First-principles data

* CsZnAs (C2/m): GGA-PBEsol elastic Debye temperature 157.3 K
* rutile HfO2 (P4_2/mnm), +1% biaxial strain parallel to (001): TM volume 12.6 Å³ per atom [experiment: unstrained HfO2 (P21/c): volume = 11.53 Å³/atom (diffraction)]
* Mn1 Nb2 Zr1 (Immm): MACE-MPA-0 (machine-learned potential) shear modulus (Hill average) 44.47 GPa, Young's modulus (Hill average) 121.0 GPa, Poisson's ratio (Hill average) 0.361, longitudinal speed of sound in a polycrystal 5.052 km/s, transverse speed of sound in a polycrystal 2.358 km/s, elastic Debye temperature 306.0 K
* LaYCu2O4 (P-3m1): mBEEF (remark: doubtful) hole mass (harmonic mean over directions) 4.578 m_e
* CaTaIr2Al (I-4m2): HSE12s bulk modulus 148 GPa
* ordered Zr0.75Ti0.25N (Pmm2): r²SCAN electron-phonon coupling constant λ 0.444, electrons' mean free path at 300 K 7.006 nm
* ordered In0.25Al0.5Ga0.25As0.5Sb0.5 (Pm), -1.5% biaxial strain parallel to (010): PET-OMAD-S (machine-learned potential) lowest optical phonon at the zone centre (negative if imaginary) 34.88 cm⁻¹
* C1 Ti1 Zr3 (Pm-3m): HSE bulk modulus 138 GPa
* Cd2 Ir3 Zr2 (R-3m): LDA density of states within about 0.2 eV of the Fermi level 0.506 states/eV per atom
* Cd2 Ru1 (I4/mcm): PET-OMat-S (machine-learned potential) formation energy 0.25 eV per atom
* Na3AgI3Br (Pm-3m): OFR2 calculated smallest direct gap 2.239 eV
* Pt1 Y3 Zn2 (P-3m1), at the lattice parameters of Sc3PtZn2: r2SCAN+D3(BJ)-ATM density of states within about 0.2 eV of the Fermi level 0.512 states/eV per atom
* ordered AgScS0.5Se1.5 (C2): PET-OMat-S (machine-learned potential) bulk modulus 49 GPa
* Al1 Co7 (Fm-3m), +0.75% [001] uniaxial strain: PBEsol+DMFT calculated band gap 0.00 eV
* Sc2SbTe (R3m): GGA-PBEsol resistivity at 300 K 46.9 μΩ cm
* Ca1 Ir1 Pt1 Si2 (I-4m2): GGA-PBEsol density of states within about 0.2 eV of the Fermi level 0.357 states/eV per atom, shear modulus (Hill average) 85.64 GPa, Young's modulus (Hill average) 216.0 GPa, elastic constant C11 248.9 GPa, elastic constant C12 107.8 GPa, elastic constant C13 99.40 GPa
* Mo1 Pb1 Sn1 (Ima2): HSE calculated band gap 0.00 eV
* GdTaO4 (P2/c), +3% shear strain between [010] and [100]: PBEsol+SOC largest spin moment on one atom 6.742 μB, largest orbital moment on one atom, in size 0.015 μB
* ordered ZrGe0.25Sn0.75 (P-43m): r²SCAN formation energy 0.41 eV per atom
* TiAg2 (P6/mmm): HSE density of states within about 0.4 eV of the Fermi level 0.644 states/eV per atom, highest zone-centre vibration of the computed cell 210.1 cm⁻¹
* Er1 F1 S1 (P4/nmm): HSE (remark: not the ground state) net magnetic moment 1.00 μB per atom
* Cs1 H1 I1 Rb3 Te1 (Imm2): PBEsol+D3(BJ) formation energy -1.03 eV per atom
* Mg2 O4 Si1 (Fddd): r2SCAN+rVV10 calculated band gap 4.91 eV [experiment: Mg2 O4 Si1 (forsterite, Pnma): optical gap = 7.5 eV (single crystal, onset of absorption, possibly excitonic, band gap may be higher, optical transmission)]
* Lu1 Pd1 (Cmcm), at the lattice parameters of YPd: GGA-PBEsol lowest optical phonon at the zone centre (negative if imaginary) 81.97 cm⁻¹
* ordered In2As0.5P0.5Bi (I-4): MS0 volume 32.1 Å³ per atom
* Cl1 F2 Na3 (P-3m1): r²SCAN formation energy -2.62 eV per atom
* ordered Cs0.5K0.5Cl0.5I0.5 (R3m): GGA-PBEsol static dielectric constant 5.9
* Cl1 Mg1 O6 Tl1 (P312): HSE (remark: doubtful) calculated band gap 1.04 eV
* ordered Mg0.5Cd0.25Zn0.25O (I-42m), +2.4% (001) biaxial strain, out-of-plane dimension fixed: HSE calculated smallest direct gap 2.869 eV
* Al3 In1 N3 Sb1 (Pm): TASK density of states within about 0.2 eV of the Fermi level 0.159 states/eV per atom
* Sc3NiCu2 (Cmmm), +3% biaxial strain in the (001) plane, other dimensions held: r2SCAN+rVV10 density of states within about 0.2 eV of the Fermi level 0.667 states/eV per atom, energy relative to the unstrained cell 20.17 meV/atom, mean in-plane stress, positive in tension 6.178 GPa
* Be1 Cu2 Ge1 S3 Se1 (Cm): r²SCAN volume 17.9 Å³ per atom